DFT results

compound  space group  system  theory  remark  calculated band gap [eV]  experiment
Sc<sub>3</sub>C<sub>2</sub>I  P-3m1, #164  -  hybrid DFT (HSE06)  -  1.03  -
wurtzite BeTe  P6<sub>3</sub>mc, #186  -2.25% (0001) biaxial strain  HSE06@PBE  doubtful: the step to a band edge, which was taken from another method's bands, may not hold here  2.51  unstrained BeTe (F-43m): band gap 2.8 eV (indirect)
Mg<sub>2</sub>AgZn  Fm-3m, #225  -  DFT-PBE  -  0.00  -
InGa<sub>3</sub>N<sub>4</sub>  Pm, #6  -  DFT-PBEsol  -  0.96  InGa3N4 (alloy, P63mc): band gap 2.55 eV (film, 105 nm, 295 K, optical transmission)
spinel Na<sub>2</sub>WO<sub>4</sub>  -  -  DFT-PBE  -  5.10  -
ilmenite-type MnGeO<sub>3</sub>  -  -2.4% strain applied along the [0001] axis  DFT (r2SCAN)  -  1.90  -
thiospinel CoNi<sub>2</sub>S<sub>4</sub>  -  under an applied pressure of 8 GPa  DFT-PBEsol  -  0.00  CoNi2S4 (spinel, Fd-3m) at ambient pressure: band gap 0 eV (metallic, no gap)
BSb  F-43m, #216  -  PW91  -  0.76  -
AsCl<sub>3</sub>  P2<sub>1</sub>2<sub>1</sub>2<sub>1</sub>, #19  -  rev-vdW-DF2  -  3.60  -
CaSrO<sub>4</sub>  I422, #97  at the lattice parameters of BaSrO<sub>4</sub>  GW (G0W0@PBE)  -  4.62  -
PdPtMn<sub>2</sub>  F-43m, #216  -  DFT-PBEsol  not the ground state  0.00  -
LiInSnO<sub>4</sub>  Pmc2<sub>1</sub>, #26  -  HSEsol  -  3.60  -